Calculated properties

crystal	symmetry	measured	functional	birefringence Δn	optical index n
LuMgCuAs2 (lutetium magnesium copper arsenide)	P3m1	-	HSE06, of the electrons alone, at long wavelengths	0.009	3.390
zavaritskite (BiOF)	-	refractive index = 2.213 (zavaritskite, at 589 nm)	r²SCAN, of the electrons alone, at long wavelengths	0.200	2.141
monoclinic CuF2	-	-	PBEsol+U, of the electrons alone, at long wavelengths	0.140	1.701
Pb2HgS2I2	C2/m	-	r²SCAN, of the electrons alone, at long wavelengths	0.114	2.659
Na2CdSnTe4 (sodium cadmium tin telluride)	I-42m	-	r²SCAN, of the electrons alone, at long wavelengths	0.504	2.925
PbTiO3 (lead titanium oxide)	Cmcm	PbTiO3 (P4mm): refractive index = 2.668 (ceramic, at 633 nm, 300 K, ellipsometry)	r²SCAN, of the electrons alone, at long wavelengths	0.078	2.670
LiV2O5F	Cm	-	r²SCAN, of the electrons alone, at long wavelengths	0.639	2.219
Ge3Br4Cl2	P-1	-	r²SCAN, of the electrons alone, at long wavelengths	0.433	2.160